Simulation summary

PbCdSe₂ (space group R3̄m), ε_biax = +3% in the (0001) plane by r2SCAN → mean atomic volume 26.8 A^3/atom
hcp Ru by PBEsol → mean atomic volume 13.3 A^3/atom; vs measured: volume 13.55 Å³/atom (diffraction)
VSnSe₄ (space group P3̄m1), FM ordering by LDA → mean atomic volume 21.5 A^3/atom
CrSbO₄ (space group Cmcm) by PBEsol (remark: not the ground state) → mean atomic volume 12.0 A^3/atom
Mg6ZnS7 (space group R-3m), -0.75% biaxial strain in the (0001) plane by PBE → mean atomic volume 17.5 A^3/atom
Pb₂NCl (space group R3̄m) by PBE → mean atomic volume 23.2 A^3/atom
HfTaNb2N4 (space group P2/m), at 5 GPa by PBE → mean atomic volume 10.8 A^3/atom
Ru₂P (space group Fm3̄m) by PBE → mean atomic volume 14.2 A^3/atom; vs measured: Ru2P (Pnma): volume 13.09 Å³/atom (diffraction)